Simulation summary

When Pt2Pd2Ni5 (C2/m, no. 12) is calculated with DFT (PBEsol), the bulk modulus B0 is 230 GPa.
When neutral V_Ag in Cs5AgO2Te (P4/mmm, no. 123) (36 atoms per supercell) is calculated with DFT (PBEsol), the calculated maximum gap around the Fermi energy is 1.161 eV and the calculated occupied-unoccupied gap is 0.000 eV.
When Bi_Zr (site 1 of 2) in Hf3Zr4TaN8 (R-3m, no. 166) (site fraction 1/8) is calculated with DFT (PBEsol), the substitutional energy is 7.20 eV.
We ran PBEsol+SOC on the IrCo2Pt(11-20) surface (R-3m, no. 166) (t_film = 5.3 Å) and found that its DOS near EF (about ±0.2 eV) is 1.549 states/eV per atom, its highest spin magnetic moment among all atomic sites is 1.949 μB and its largest absolute orbital contribution to an atom's magnetic moment is 0.094 μB.
We ran DFT-LDA on the Cr3N(11-20) surface (P6322, no. 182) (t_film = 11.5 Å) (remark: doubtful: it includes the strain energy of another functional's geometry) and found that its surface energy per unit area is 3.51 J/m2.
We ran r2SCAN meta-GGA on Zn4In4GaGe3 (P1, no. 1) (remark: doubtful: the reference from which the result counts may be unsound) and found that its energy relative to the composition-weighted average of ZnInGa and ZnInGe in their C2/m forms is 0.537 meV/atom.
Experiment gives EuPtGe (P213) a = 6.551 Å (diffraction). We ran DFT (PBEsol) on EuPtGe (P213) and found that its a-axis length is 6.465 Å.
When neutral V_Ti in Hf2Ti2C3N (R-3m, no. 166) (relative to the pure elements, supercell of 32 atoms) is calculated with PET-OMAD-S (machine-learned potential), the formation energy E_f is 7.33 eV.
We ran DFT-LDA on the SrScSn(100) surface (P4/nmm, no. 129) (t_film = 4.8 Å) (remark: doubtful: it includes the strain energy of another functional's geometry) and found that its surface energy per unit area is 0.86 J/m2.
We ran DFT (PBEsol) on Ca2Zn3Al (P63/mmc, no. 194) and found that its V/N is 19.4 Å^3/atom.
When Al_As in Y8ZnAs3Te4 (R-3m, no. 166) (site fraction 1/6) is calculated with DFT (PBEsol), the substitutional energy is 3.27 eV.
We ran TPSS on a neutral Al interstitial in Ti2Al5 (I4/mmm) (35-atom cell) and found that its DOS near EF (about ±0.4 eV) is 0.647 states/eV per atom.
When the Sc5Fe(100) surface (C2/m, no. 12) (t_film = 20.4 Å) is calculated with HSE06 hybrid DFT, the calculated VBM–CBM gap is 0.00 eV.
When the MgPtAs(110) surface (F-43m, no. 216) (t_film = 12.8 Å) is calculated with r²SCAN+SOC, the calculated VBM–CBM gap is 0.00 eV.
When Cl_P (7-fold site) in Sc2Ru12P7 (P-6, no. 174) (site fraction 1/14) is calculated with BLYP (remark: doubtful: it includes the strain energy of another functional's geometry), the substitutional energy is 3.33 eV.
We ran HSEsol on the (110) surface of MnGaB (Cmmm) (11.1 Å film) and found that its DOS near EF (about ±0.2 eV) is 0.268 states/eV per atom, its spin polarization near EF is -19.62 % and its highest spin magnetic moment among all atomic sites is 3.267 μB.